Within PBE, trigonal Na2LiF3 in No. 164 (-1% equibiaxial strain in (0001)) is found to have a unit cell dimension a of 3.139 Å, a c of 7.892 Å, a D_calc of 2.710 g/cm^3, an average nearest-neighbour interatomic distance of 2.216 Å, a d_min(F–first shell) of 2.138 Å and a distance from fluorine to the furthest atom in its first coordination sphere of 2.295 Å.

Within SevenNet-0 (machine-learned potential), hexagonal BaHfNi4Al6 in No. 191 (+1.2% equibiaxial strain in (0001)) is found to have a cell volume per atom of 17 Å³ per atom.

Within PBEsol, tetragonal Cd4Sb2O in No. 139 is found to have a cell volume per atom of 22 Å³ per atom.

SnCdGe2As4 in Cm was studied in PET-OMat-S (machine-learned potential), where its wavenumber of the lowest-lying optical phonon at the Brillouin zone centre (negative if imaginary) equals 27.45 1/cm.

α-quartz silicon dioxide (uniaxial strain ∥ [0001]: +1%) was studied in GLLB-SC, where its calculated minimum direct band gap equals 10.02 eV. Experiment gives unstrained SiO2 (P42/mnm) an optical gap of 8.75 eV (single crystal, 290 K, optical absorption threshold).

Within PBEsol, monoclinic ordered In0.5Ga0.5P0.5Sb0.5 in No. 8 (uniaxial strain ∥ [001]: -0.8%) is found to have an E_strain of 0.321 meV atom⁻¹ and a σ (uniaxial, tension positive) of -0.453 GPa.

tetragonal NiSi3P4 in No. 121 (-0.75% equibiaxial strain in (110)) was studied in PBEsol, where its ε⊥ (normal to the (110) plane) equals 0.505 %.

Within SevenNet-l3i5 (machine-learned potential), LaTaO2Te2 in R-3m is found to have a cell volume per atom of 21 Å³ per atom.

orthorhombic KBiHf2O6 in No. 38 was studied in RPBE, where its cell volume per atom equals 15 Å³ per atom.

cubic TiWCo4 in No. 216 was studied in LDA, where its mean density of states in a window of roughly ±0.2 eV centred on EF equals 1.788 states/eV per atom and its maximum local spin moment equals 0.000 Bohr magnetons.

Within PBE, monoclinic PdNi3Ag2Sn2 in No. 6 (-0.75% equibiaxial strain in (010)) is found to have a cell volume per atom of 15 Å³ per atom.

Within LDA, orthorhombic CuInSn2O6 in No. 38 is found to have a cell volume per atom of 13 Å³ per atom.